First-principles data

At the PBEsol level, Hf3TiAl2C2 (P3m1) (-1.5% biaxial strain in the (10-10) plane) shows a volume of 15.4 Å³ per atom. According to PET-OMAD-S+D3(BJ) (machine-learned potential), triclinic InGaAl2Sb4 (P1) (P1-ordered, unlike-pair fraction 54%) has a volume of 29.2 Å³ per atom. At the PBEsol level, tetragonal La4310 (+1.6% equibiaxial strain in (001)) shows a volume of 11.9 Å³ per atom. As measured, unstrained La4Ni3O10 (Cmce) has a volume of 12.16 Å³/atom (diffraction). According to PBEsol, tetragonal HfSiC2 (P-4m2) has a volume of 12.9 Å³ per atom.